Calculated properties

Within r2SCAN, Sr2ScMnO5F (Pmmm) (on the lattice of Sr2GaMnO5F) is found to have a highest spin moment of any atom of 2.712 Bohr magnetons.
La$_3$MnO$_6$ (Cmc2$_1$) was studied in PBE+U, where its highest spin moment of any atom equals 3.800 Bohr magnetons.
Rb$_2$LiFeF$_6$ (P$\bar{3}$m1) was studied in PBE+U, where its highest spin moment of any atom equals 4.263 Bohr magnetons.
VHfCN (P4/mmm) was studied in r2SCAN (remark: doubtful), where its highest spin moment of any atom equals 1.535 Bohr magnetons.
Within PBE+U, BaSrCrO$_4$ (Pna2$_1$) is found to have a highest spin moment of any atom of 1.960 Bohr magnetons.
Within RPBE, CuNi$_2$O$_4$ (Fd$\bar{3}$m) is found to have a highest spin moment of any atom of 0.444 Bohr magnetons.
Na$_2$CoMnO$_4$ (P2/c) was studied in r2SCAN, where its highest spin moment of any atom equals 2.990 Bohr magnetons.
Within r2SCAN, MnCoTiO$_4$ (Cmcm) is found to have a highest spin moment of any atom of 4.510 Bohr magnetons.
A two-dimensional crystal of CrCl$_3$ (+2% equibiaxial in-plane strain) was studied in PBEsol, where its highest spin moment of any atom equals 2.651 Bohr magnetons, its E$_{strained}$ − E$_{unstrained}$ equals 4.523 meV atom⁻¹ and its average in-plane stress (tensile positive) equals 0.926 N/m.
Within PBE+U, Gd$_3$CoGe$_2$ (Pnma) is found to have a highest spin moment of any atom of 6.990 Bohr magnetons.
Within PBEsol, NbMoO$_5$ (Amm2) ((001) biaxial strain, ε = -2.25%) (remark: doubtful) is found to have a highest spin moment of any atom of 0.186 Bohr magnetons.
MgFe4As10 (R3m) was studied in PBE, where its highest spin moment of any atom equals 2.390 Bohr magnetons.
NiPS$_3$ (C2/m) ((001) biaxial strain, ε = -0.75%) was studied in rVV10, where its highest spin moment of any atom equals 1.171 Bohr magnetons, its E$_{strained}$ − E$_{unstrained}$ equals 1.149 meV atom⁻¹ and its average in-plane stress (σ$_{xx}$ + σ$_{yy}$)/2 (tensile > 0) equals -1.320 GPa. Experimentally, unstrained NiPS3 (C2/m) has an ordered moment of 1.05 μB (for Ni, by neutron diffraction).
Within PBEsol, Cs$_2$CuF$_6$ (Fm$\bar{3}$m) ((001) biaxial strain, ε = -3%) is found to have a highest spin moment of any atom of 0.445 Bohr magnetons and an average in-plane stress (σ$_{xx}$ + σ$_{yy}$)/2 (tensile > 0) of -0.533 GPa.
MnNiCl$_4$ (P4/nbm) was studied in vdW-DF2, where its highest spin moment of any atom equals 4.567 Bohr magnetons.
Cs$_2$LiFeF$_6$ (P$\bar{3}$m1) (lattice fixed to that of Rb$_2$LiFeF$_6$) was studied in HSEsol, where its highest spin moment of any atom equals 4.305 Bohr magnetons.
Within LDA, VSnS$_4$ (P3m1) is found to have a highest spin moment of any atom of 1.016 Bohr magnetons.
pyrophanite (MnTiO3) (R-3) was studied in r2SCAN, where its highest spin moment of any atom equals 4.435 Bohr magnetons. As measured, it has an ordered moment of 4.529 μB (for Mn, 5 K, neutron powder diffraction).
Within PBEsol, Sr$_2$TiMnO$_6$ (P4/mmm) (uniaxially strained by +1.2% along [110]) (remark: not the ground state) is found to have a highest spin moment of any atom of 2.322 Bohr magnetons, an E$_{strained}$ − E$_{unstrained}$ of 1.388 meV atom⁻¹ and a σ$_{uniaxial}$ (tensile > 0) of 3.368 GPa.
Gd$_5$V$_2$B$_7$ (Cmmm) was studied in PBE+U, where its highest spin moment of any atom equals 6.990 Bohr magnetons.
A two-dimensional crystal of VS$_2$ (+2% equibiaxial in-plane strain) was studied in HSE06, where its highest spin moment of any atom equals 1.085 Bohr magnetons.
Ni$_2$SbO$_5$ (I4$_1$/amd) was studied in PBE+U, where its highest spin moment of any atom equals 1.690 Bohr magnetons.
Co$_4$Al$_3$B$_2$ (P4/mmm) was studied in PBE, where its highest spin moment of any atom equals 0.510 Bohr magnetons.
Sr$_4$V$_2$O$_7$ (Cmce) was studied in r2SCAN, where its highest spin moment of any atom equals 1.770 Bohr magnetons.